We ran PET-OMAD-S+D3(BJ) (machine-learned potential) on Sb4S3Te3 (P1) and found that its V/N is 26.0 Å^3/atom. When MgZnSi₂O₆ (R3) is calculated with RPBE (remark: doubtful), the direction-averaged hole mass m_h (harmonic mean) is 2.428 m_0. We ran PET-OMAD-S (machine-learned potential) on the neutral v_{Ag} defect in LaAgSb₂ (P4/nmm) (32-site supercell, all Δμ = 0 relative to the elemental phases) and found that its formation energy is 0.76 eV. When the (110) surface of tetragonal BaO2 (I4/mmm) (8.0 Å film) is calculated with r2SCAN, the ionization energy is 3.36 eV. When a two-dimensional (2D) nanosheet of PbZnO₂ (P4mm) (3-layer) is calculated with PBE (remark: doubtful), the electron affinity (EA) is 3.95 eV. We ran PET-OMAD-S (machine-learned potential) on the (100) surface of Co2NiSi6 (I4/mmm) (7.5 Å film) and found that its surface energy γ is 1.83 J/m^2. When TiNbCN (I4̄m2) is calculated with PBEsol, the calculated density is 6.770 g/cm3, the mean nearest-neighbour (NN) spacing is 2.136 Å, the lattice parameter a is 4.338 Å, the cell length c is 8.695 Å, the average distance from N to its 6 nearest neighbors is 2.187 Å and the average distance from C to its 6 nearest neighbors is 2.155 Å. We ran PBE on Ge₇Sn (P3m1) (biaxially strained by +3% in the (0001) plane) and found that its calculated energy gap between occupied and unoccupied states is 0.000 eV. We ran MACE-MPA-0 (machine-learned potential) on the neutral Asᵢ defect in Ga₂PAs (R3m) (32-site supercell, all Δμ = 0 relative to the elemental phases) and found that its formation energy is 3.10 eV. We ran r2SCAN on NBT (NaBiTi₂O₆) (R3) and found that its lattice parameter a is 5.462 Å and its cell length c is 13.64 Å. When Sc₂AlN₃ (Cmc2₁) is calculated with PET-OMat-S (machine-learned potential), the arithmetic mean of the Voigt and Reuss shear moduli is 69.05 GPa and the Young's modulus (Voigt–Reuss–Hill average) is 180.2 GPa. When NbMoSe4 (P-3m1) is calculated with PBE+D3(BJ) (remark: doubtful), the electronic DOS in a window of about ±0.4 eV centered on the Fermi energy is 0.385 states/eV per atom. We ran HSE06@PBE on the Cd₃HgZnTe₅(010) surface (Cm) (film 6.8 angstroms in thickness) and found that its ionization energy is 5.57 eV. When Pt₂Pd₃ (Immm) is calculated with PBE, the heat of formation is -0.02 eV atom⁻¹. We ran PBEsol on W₂Mo₅ (C2/m) and found that its lattice parameter a is 9.410 Å, its length of lattice vector b is 4.429 Å, its cell length c is 5.197 Å, its calculated density is 13.06 g/cm3, its mean nearest-neighbour (NN) spacing is 2.711 Å and its angle between the a and c axes of the conventional cell is 95.70 deg. When a neutral Ta vacancy in 2H-TaSe2 (P63/mmc) (24-atom cell) is calculated with r2SCAN (remark: doubtful), the electronic DOS in a window of about ±0.4 eV centered on the Fermi energy is 0.524 states/eV per atom. When the N_{O} defect (site 3 of 4) in Mg₆ZnO₇ (R3̄m) (N doping level: 14.3%) is calculated with PBE (remark: doubtful: the moment doesn't fit the electron count, so bands are partly filled on this k-mesh), the total spin magnetic moment of the cell is 0.802 μB and the highest spin magnetic moment among all atomic sites is 0.544 μB. When the neutral Ge_{Sb} defect in GST-124 (GeSb₂Te₄) (R3̄m) (28-atom supercell) is calculated with PBE (remark: doubtful: the average over energy may be far from the value at the Fermi level itself, and can even change the other way), the electronic DOS in a window of about ±0.4 eV centered on the Fermi energy is 0.429 states/eV per atom. We ran PBEsol on GeSiCSn (Pm) and found that its electronic DOS in a window of about ±0.4 eV centered on the Fermi energy is 0.095 states/eV per atom. We ran PBE on the neutral v_{Cu} defect (4-fold site) in covellite cupric sulfide (supercell of 36 atoms, under copper-rich conditions) and found that its formation energy is 0.68 eV. We ran PET-MAD-S 1.6+D3(BJ) (machine-learned potential) on BiSbBr₆ (C2) and found that its heat of formation is -0.95 eV atom⁻¹. Experimentally, MgGeO3 (C2/c) has a volume of 10.88 Å³/atom (293 K, diffraction). When clinopyroxene magnesium metagermanate (C2/c) is calculated with rigid-ion Morse (force field), the V/N is 11.6 Å^3/atom. We ran LAK on the neutral Siᵢ defect in Ge₃Si₃N₈ (C2) (28-site supercell, all Δμ = 0 relative to the elemental phases) (remark: doubtful: it includes the strain energy of another functional's geometry) and found that its formation energy is 7.46 eV. When Ta₂As₃P (C2/m) is calculated with MACE-MPA-0 (machine-learned potential), the K_0 is 145 GPa.